First-principles data

Task: estimate the HSE06 result for GaVC2 (P63mc).
Answer: calculated E_gap 1.00 eV

Q: What does PBEsol give for HfSnO4 (P21/m) (biaxial ε∥ = -0.5%, (010) plane)?
A: The calculated E_gap is 2.74 eV.

Task: estimate the PBE0 result for ordered ScTa0.5Nb0.5O4 (I-4) (biaxially strained by -3% in the (001) plane, cell otherwise fixed).
Answer: calculated E_gap 5.84 eV

Task: estimate the HSEsol result for PbSb2O6-type CaSb2O6 (P-31m).
Answer: calculated E_gap 4.47 eV
Experimentally, CaSb2O6 (P-31m) has a band gap of 5.0 eV (powder, optical).

Task: estimate the HSE06 result for ordered Sc0.25Al0.25In0.5N (P2/m) (biaxially strained by +2% in the (001) plane, cell otherwise fixed).
Answer: calculated E_gap 1.57 eV

Task: estimate the HSE06@PBE result for CdMgF4 (Cmmm).
Answer: calculated E_gap 6.29 eV

Task: estimate the WC result for Ba2YCu3O8 (P4/mmm) (-3% biaxial strain in the (001) plane).
Answer: calculated E_gap 0.00 eV

Task: estimate the LAK result for CoNiAl2 (P4/mmm) (biaxial ε∥ = -1.2%, (100) plane).
Answer: calculated E_gap 0.00 eV

Q: What does HSE06@PBE give for KBiO2 (R-3m)?
A: The calculated E_gap is 1.88 eV.

Q: What does PBE give for Hf2Ni (I4/mcm)?
A: The calculated E_gap is 0.00 eV.
In the lab, it shows a band gap of 0 eV (C16, a metal, no gap).

Task: estimate the rev-vdW-DF2 result for ordered W0.5Mo0.5S1.5Se0.5 (P3m1) (biaxial ε∥ = +1%, (0001) plane).
Answer: calculated E_gap 0.80 eV

Q: What does PBEsol give for half-Heusler MnPtSb?
A: The calculated E_gap is 0.00 eV.

Task: estimate the HSE06 result for CdMg3S2Se2 (P3m1) (at 8 GPa).
Answer: calculated E_gap 2.94 eV

Task: estimate the PBEsol result for RbLaAu4O8 (I-4).
Answer: calculated E_gap 1.46 eV

Task: estimate the r2SCAN result for NbWS2Se2 (P3m1) (biaxial ε∥ = +1%, (0001) plane).
Answer: calculated E_gap 0.00 eV

Q: What does HSE06@PBE give for PbMgS2 (R3m)?
A: The calculated E_gap is 1.89 eV.